SbSeI (space group Pnma), +1% uniaxial strain along [100], other dimensions held by PBE+D3(BJ) → mean electron mass 0.26 m_e
CdI2-type MgI2 (space group P-3m1), -1.2% biaxial strain in the (0001) plane by PBE+D3(BJ) → mean electron mass 0.46 m_e
In3Ga2AlN6 (space group Cm) by GFN1-xTB (tight binding) → lowest optical phonon at the zone centre (negative if imaginary) 64.59 cm⁻¹
SnSTe, 2D form by PBE → density of states within about 0.2 eV of the Fermi level 0.661 states/eV per atom
GaAlAsSb (space group R3m) by rSCAN → mean electron mass 0.09 m_e
InBAsSb (space group Pmm2), -1% biaxial strain in the (001) plane by PBEsol → volume 22.1 Å³/atom
cubic SnTiO3, keeping the PbTiO3 lattice by PBEsol → mean distance to the nearest neighbour 2.121 Å, mean distance from the Sn site to its 12 nearest neighbours 2.771 Å
hexagonal GaN, (11-20) in-plane biaxial strain of +1.5% by GW (G₀W₀@PBE) → theoretical smallest direct gap 2.426 eV; vs measured: unstrained GaN (wurtzite, P63mc): band gap = 3.4 eV (optical)
c-BN, +3% [111] uniaxial strain, lateral dimensions fixed by GFN1-xTB (tight binding) → energy relative to the unstrained cell 15.07 meV/atom, uniaxial stress, positive in tension 26.48 GPa
Zr2NO (space group R-3m) by SevenNet-0 (machine-learned potential) (remark: without LO-TO splitting) → top optical phonon 450 cm-1
MgSn4O5 (space group P6_3mc) by PBEsol → volume 17.8 Å³/atom
KAlMo2O8 (space group P-3m1), 6 GPa by HSE06@PBE → theoretical smallest direct gap 5.747 eV
Ti3Nb2N5 (space group R-3m), 12 GPa by LDA → change in volume -3.327 %
B2AsSb (space group P-4m2), (001) in-plane biaxial strain of +2% by r²SCAN → lowest optical phonon at the zone centre (negative if imaginary) 161.3 cm⁻¹
Si2GeO6 (space group C2) by rigid-ion Morse (force field) → volume 13.7 Å³/atom
ordered Ge0.375Si0.625 (space group P3m1), (0001) in-plane biaxial strain of -1% by PBEsol → lattice constant a 3.855 Å, lattice constant c 12.89 Å, density 3.587 g/cm³, mean distance to the nearest neighbour 2.366 Å, shortest distance from Ge to its first shell of neighbours 2.377 Å, longest distance from Ge to its first shell of neighbours 2.461 Å
ordered Hf0.75Ti0.25O2 (space group P-42m), keeping the Hf3ZrO8 lattice by revPBE (remark: doubtful) → hole mass (harmonic mean over directions) 2.672 m_e
L12 PtNi3 (space group Pm-3m) by MACE-MPA-0 (machine-learned potential) → longitudinal speed of sound in a polycrystal 5.164 km/s, transverse speed of sound in a polycrystal 2.713 km/s, elastic Debye temperature 392.2 K
CrVTe4 (space group P2/m) by rev-vdW-DF2 → volume 25.2 Å³/atom
AgNiAl2 (space group R3m) by EAM (force field) (remark: doubtful: it relaxed to a cell whose proportions differ from the given one's by over 8%) → lowest optical phonon at the zone centre (negative if imaginary) 73.43 cm⁻¹
Zr4CAs4 (space group I4/mmm), (001) in-plane biaxial strain of -2.4% by PBEsol → mean in-plane stress, positive in tension -2.671 GPa
ordered AlAs0.2Sb0.8 (space group Imm2) by PBEsol → mean electron mass 0.11 m_e
Ba2CaHf3O9 (space group P4/mmm) by MACE-MPA-0 (machine-learned potential) → bulk modulus 163 GPa
TiCl3 (space group P-31m) by rev-vdW-DF2 → volume 22.3 Å³/atom; vs measured: TiCl3 (R-3): volume = 24.04 Å³/atom (diffraction)